Computed values

Task: estimate the HSE06 result for A-gadolinia ((0001) biaxial strain, ε = +2%).
Answer: largest local magnetic moment (spin contribution) 6.846 μB

Q: What does PBE0 give for scandium bismuth iron oxide (ScBi₂FeO₆) [R3] ((0001) biaxial strain, ε = +3%)?
A: The largest local magnetic moment (spin contribution) is 4.198 μB.

Q: What does PBE give for intermetallic FePt₃Co₂ [Pmmm]?
A: The largest local magnetic moment (spin contribution) is 2.974 μB.

Q: What does PBE give for intermetallic CoCuHg₄ [P6₂22]?
A: The largest local magnetic moment (spin contribution) is 1.150 μB.

Task: estimate the PBE result for CoNi₂TeO₆ [R3].
Answer: largest local magnetic moment (spin contribution) 2.548 μB

Task: estimate the r2SCAN result for Na5CrF8 [R-3m].
Answer: largest local magnetic moment (spin contribution) 2.880 μB

Q: What does r2SCAN give for lead cobalt niobium oxide (Pb₃CoNb₂O₉) [Cm]?
A: The largest local magnetic moment (spin contribution) is 2.690 μB.

Q: What does PBE give for a two-dimensional crystal of manganese bromide?
A: The largest local magnetic moment (spin contribution) is 4.435 μB.

Q: What does PBE give for intermetallic TiNiAl₂ [Fm-3m] (external pressure of 4.5 GPa) (remark: doubtful)?
A: The largest local magnetic moment (spin contribution) is 0.002 μB.

Task: estimate the r2SCAN result for sodium manganese gallium oxide (NaMn₂Ga₃O₈) [Pmna].
Answer: largest local magnetic moment (spin contribution) 3.770 μB

Task: estimate the HSE06 result for VSe [Cmcm].
Answer: largest local magnetic moment (spin contribution) 2.366 μB

Q: What does PBE give for hafnium niobium titanium oxide (HfNbTi₂O₈) [Cmm2]?
A: The largest local magnetic moment (spin contribution) is 0.288 μB.

Q: What does PBE+U give for LaMnO3 [Pnma]?
A: The largest local magnetic moment (spin contribution) is 3.890 μB.
In the lab, LaMnO3 (Pnma) shows an ordered moment of 3.7 μB (for Mn).

Q: What does r2SCAN give for Li2MnRhF7 [Ima2]?
A: The largest local magnetic moment (spin contribution) is 4.560 μB.

Task: estimate the PBEsol result for HfTiNb2O8 [C222].
Answer: largest local magnetic moment (spin contribution) 0.435 μB

Task: estimate the r2SCAN result for lanthanum scandium iron oxide (La₂ScFeO₆) [R-3] (external pressure of 10 GPa) (remark: doubtful: the run may have ended in a false, metastable or unconverged electronic or spin state).
Answer: largest local magnetic moment (spin contribution) 0.926 μB

Q: What does PBE+U give for calcium iridium chromium oxide (Ca₂IrCrO₆) [P-1]?
A: The largest local magnetic moment (spin contribution) is 2.900 μB.

Q: What does PBE give for sodium manganese arsenide (Na₈MnAs₄) [Fd-3m]?
A: The largest local magnetic moment (spin contribution) is 2.890 μB.

Task: estimate the RPBE result for Tl₂MnGeTe₄ [I-42m].
Answer: largest local magnetic moment (spin contribution) 4.428 μB

Q: What does optB86b-vdW+U give for potassium sodium chromium selenide (KNaCr₂Se₄) [C2/m] (ferromagnetic (100) planes stacked antiferromagnetically)?
A: The largest local magnetic moment (spin contribution) is 3.356 μB.

Task: estimate the PBE+U result for potassium gadolinium copper selenide (KGd₂CuSe₄) [Cmcm].
Answer: largest local magnetic moment (spin contribution) 6.870 μB

Task: estimate the PBE result for Y166 [P6/mmm].
Answer: largest local magnetic moment (spin contribution) 2.340 μB
Measurements on it find an ordered moment of 2.26 μB (single crystal, for Mn, 3 K, saturation magnetization per Mn).

Task: estimate the PBE+U result for zinc niobium vanadium oxide (Zn₂NbVO₇) [Ima2].
Answer: largest local magnetic moment (spin contribution) 0.000 μB

Task: estimate the LDA result for Th2MnN3 [C2/m] (remark: doubtful: differences from other cells or methods may come from unequal k-meshes, smearings or other settings).
Answer: largest local magnetic moment (spin contribution) 1.044 μB